How well do first-principles methods describe RbPaF6 (Cmme)?

### Volume
| source | value | notes |
|---|---|---|
| measured | 17.73 Å³/atom | diffraction |
| r2SCAN+rVV10 | 17.46 Å³/atom | calculated |
| r2SCAN+D3(BJ) | 19.1 Å³/atom | calculated |
| rVV10 | 19.13 Å³/atom | calculated |
| DFT (r2SCAN) | 18 Å³/atom | calculated |
| PET-MAD-S 1.6+D3(BJ) (machine-learned potential) | 18.3 Å³/atom | calculated |